Computed values

compound  symmetry  system  functional  remark  result  measured
cuprite Cu2O  -  Cr substitutional on Cu, 1-in-16 replacement  PBEsol+DMFT  -  maximum long-time d-shell magnetic moment in the paramagnetic phase 4.562 Bohr magnetons; largest instantaneous d-shell magnetic moment 4.612 Bohr magnetons  -
GaRbPH  P3m1, trigonal  -  PET-MAD-S 1.6 (machine-learned potential)  -  elastic constant C44 28.33 GPa; isotropic Poisson ratio (VRH) 0.234; polycrystalline P-wave velocity 4.566 km/s; transverse sound velocity v_t of the polycrystalline aggregate 2.692 km/s; elastic Debye temperature θ_D 321.2 K  -
Rb2HfF6  P-3m1  (11-20) surface, 12.2 Å film  HSE06  -  calculated lowest direct bandgap 8.097 eV  -
HfSTe  -  sheet  WC  -  density of states within about 0.4 eV of the Fermi energy 0.177 states/eV per atom  -
NiCs2Br5  I4mm, tetragonal  (100)-oriented surface, 7.5 Å thick  PBEsol+DMFT  -  maximum long-time d-shell magnetic moment in the paramagnetic phase 1.088 Bohr magnetons; largest instantaneous d-shell magnetic moment 1.426 Bohr magnetons  -
CaSr6Ba2  C2/m, monoclinic  (001)-oriented surface, 11.9 Å thick  r2SCAN+SOC  doubtful: it includes the strain energy of another functional's geometry  surface energy σ 0.42 J/m2  -
Ti2Ta2Ru3Cu  R3m  -  r2SCAN  -  a-axis lattice constant 4.392 Å; lattice parameter c 21.57 Å  -
TaHf2Ca3N6  C2/m, monoclinic  (100)-oriented surface, 6.9 Å thick  PET-OMat-S (machine-learned potential)  -  surface energy σ 0.93 J/m2  -
NiCoZr2Sb2  Fdd2, orthorhombic  Pt substitutional on Co, 1-in-4 replacement  PET-OMat-S (machine-learned potential)  -  substitution energy 0.06 eV  -
Al3CoY3Si2  P31m, trigonal  neutral Si vacancy, vs. pure elements, 27 atoms/cell  r2SCAN  -  E_f 2.33 eV  -
Zn2SSe  Pm, monoclinic  P substitutional on Se (site 2 of 4), 1-in-8 replacement  r2SCAN  -  substitution energy 2.15 eV  -
LiYF4  I41/a  (101) surface, 9.3 Å film  optB88-vdW  doubtful: the cell's symmetry or starting geometry may have kept it from a lower structure  CBM depth below vacuum 1.78 eV  -
SnAgLu  P6_3mc, hexagonal  -  optB88-vdW  -  density of states within about 0.2 eV of the Fermi energy 0.164 states/eV per atom  -
MoTi2Sb  P4/mmm, tetragonal  -  r2SCAN+D3(BJ)-ATM+SOC  -  density of states within about 0.4 eV of the Fermi energy 0.652 states/eV per atom  -
Cu3PdAu2  P4/mmm, tetragonal  -  EAM (force field)  doubtful: it relaxed to a cell whose proportions differ from the given one's by over 8%  mean atomic volume 14.1 Å3/atom  -
TlK2Br3  Immm, orthorhombic  (010)-oriented surface, 16.3 Å thick  r2SCAN  -  surface energy σ 0.12 J/m2  -
Co7Zr4Ge6  Im-3m, cubic  In substitutional on Zr, 1-in-8 replacement  LDA  -  density of states within about 0.4 eV of the Fermi energy 0.562 states/eV per atom  -
CmCl3  P6_3/m, hexagonal  (0001)-oriented surface, 4.1 Å thick  r2SCAN+SOC  -  ionization energy 7.54 eV  -
LaMnGe  P4/nmm  -  PBEsol  doubtful: it relaxed to a cell whose proportions differ from the given one's by over 8%  density of states within about 0.4 eV of the Fermi energy 0.917 states/eV per atom; spin polarization near E_F -43.97 %; maximum atom-resolved spin moment 1.988 Bohr magnetons  ordered moment 3.58 μB (for Mn, 2 K, neutron powder diffraction)
HgAg2SiS4  I-42m, tetragonal  Ga substitutional on Hg, 1-in-4 replacement  r2SCAN  -  calculated widest gap in the density of states around E_F 0.315 eV; calculated HOMO-LUMO energy gap ΔE_HL 0.000 eV  -
Mn2W  P6_3/mmc, hexagonal  -  HSE06  -  bulk modulus 337 GPa  -
AlTl2NaF6  Fm-3m, cubic  (110)-oriented surface, 8.8 Å thick  PBEsol  -  ionization energy 6.86 eV  -
ZrSeTe  Cm, monoclinic  -  LDA  -  density of states within about 0.4 eV of the Fermi energy 0.253 states/eV per atom  -
Ag2PdCa3  P4/mmm, tetragonal  -  BEEF-vdW  -  density of states within about 0.4 eV of the Fermi energy 0.571 states/eV per atom  -
Ru4Rh3Ni  P-6m2  -  MACE-MPA-0 (machine-learned potential)  -  elastic constant C44 125.1 GPa; isotropic Poisson ratio (VRH) 0.277; polycrystalline P-wave velocity 6.589 km/s; transverse sound velocity v_t of the polycrystalline aggregate 3.658 km/s; elastic Debye temperature θ_D 507.5 K  -
Bi2OS2  P4/nmm, tetragonal  -  rev-vdW-DF2  -  mean atomic volume 22.0 Å3/atom  -
Zn7S4Se3  Cm, monoclinic  neutral Se vacancy (site 3 of 3), cell size N_atoms = 28  DD-r2SCANH  -  calculated widest gap in the density of states around E_F 2.475 eV; calculated HOMO-LUMO energy gap ΔE_HL 2.475 eV  -
scheelite WSrO4  I4_1/a, tetragonal  Pt substitutional on W, dopant: Pt, 10%  HSE06  -  calculated widest gap in the density of states around E_F 2.610 eV; calculated HOMO-LUMO energy gap ΔE_HL 2.610 eV  -
ReMo2NbS8  Pmm2, orthorhombic  F substitutional on S (next to 1 Mo and 2 Nb), 1-in-16 replacement  r2SCAN+D3(BJ)  -  substitution energy -2.08 eV  -
Nb2Li2Se3S  P3m1, trigonal  -  HISS  -  calculated lowest direct bandgap 1.386 eV; m_h* (harmonic average over directions) 0.570 m_e  -
Bi5Pd2Zr4Sb  Fmm2, orthorhombic  -  PBEsol  -  calculated E_g 0.00 eV  -
GaIn2Te3  I4/mmm, tetragonal  (110)-oriented surface, 12.1 Å thick  LDA  -  calculated E_g 0.00 eV  -